Formula	Space group	Functional	Volume [Å^3/atom]	experiment
orthorhombic La2Co2O5	Pmc2_1	r²SCAN	13.6	-
hexagonal Ru7B6P	P-6	r²SCAN	10.6	-
Ra2BiNbO6	R-3	HSE	16.2	-
LaBi(BO3)2	P21/m	GGA-PBE	12.5	-
monoclinic VOF2	Cc	r2SCAN+rVV10	11.9	-
tetragonal Rb2LaNb2O7Cl	P4/mmm	r2SCAN+rVV10	17.2	volume = 17.33 Å³/atom (diffraction)
MnF2	Pbcn	r2SCAN+U	12.9	MnF2 (P42/mnm): volume = 13.11 Å³/atom (diffraction)
monoclinic Na2ZrS3	C2/m	rev-vdW-DF2	21.0	-